[HSE06] MgGeZn3O5 [Imm2]: volume per atom = 12.7 Å3/atom
[r2SCAN] BN (boron nitride) [#216]: relative permittivity ε_r (electronic contribution, averaged over directions) = 4.454, n_avg (long-wavelength limit, mean over directions) = 2.111, extraordinary minus ordinary refractive index = 0.000 [lab value: electronic permittivity 4.5 (cubic, 300 K), refractive index 2.1 (300 K, infrared); BN (hexagonal layered (hBN), P63/mmc): size of the birefringence 0.9 (single crystal, at 250 nm, optically negative, imaging spectroscopic ellipsometry)]
[HSE12s] Y3Hg2In [P4/mmm]: density of states within about 0.4 eV of the Fermi energy = 0.611 states/eV per atom
[SCAN0] Cu2CdIn2Se5 [#8]: theoretical minimum direct band gap = 1.376 eV
[r2SCAN] CsY2TlSe4 [#187], uniaxially strained by +0.5% along [0001]: volume per atom = 30.9 Å3/atom
[BLYP] ordered Na1.5Li0.5Te [#115]: theoretical minimum direct band gap = 2.227 eV
[GFN1-xTB (tight binding)] Ga3AlP2As2 [Cm]: maximum zone-centre phonon frequency ω_max of the modelled cell = 380.6 1/cm
[PBEsol+DMFT] MnRuBi4 [#10] (remark: not the ground state): maximum dynamically screened moment of a d shell in the paramagnetic state = 2.874 μB, largest equal-time local magnetic moment of any d shell = 3.155 μB
[r2SCAN] Fe5Ge [#164] (remark: without LO-TO splitting): maximum zone-center phonon frequency (no LO-TO splitting) = 299 1/cm
[r2SCAN] Pb2SiGe3 [Cm], at 4 GPa (remark: without LO-TO splitting): maximum zone-center phonon frequency (no LO-TO splitting) = 399 1/cm
[r2SCAN] KLaIn2Br6 [#146], lattice parameters set to KYIn2Br6 values: lowest optical phonon frequency at Γ (imaginary shown as negative) = 31.55 1/cm, relative permittivity ε_r (electronic contribution, averaged over directions) = 3.608, n_avg (long-wavelength limit, mean over directions) = 1.899, extraordinary minus ordinary refractive index = -0.044
[PBEsol] Sc2HfAu2 [#164] (remark: without LO-TO splitting): maximum zone-center phonon frequency (no LO-TO splitting) = 205 1/cm